[PET-OMAD-S (machine-learned potential)] α-GeTe (R3m), +2.25% shear strain between [0001] and [1-100]: lowest ω_opt(Γ) (< 0 if imaginary) = 70.61 cm^-1
[PBEsol] 2H-CuAlO2 (P63/mmc): lowest ω_opt(Γ) (< 0 if imaginary) = 75.09 cm^-1, average ε∞ = 5.737, zero-frequency electronic refractive index (directional average) = 2.395, linear birefringence (e-ray index minus o-ray index) = -0.362; vs experimental value: CuAlO2 (R-3m): electronic permittivity 3.6 (single crystal, along c, refractive index from interference fringes)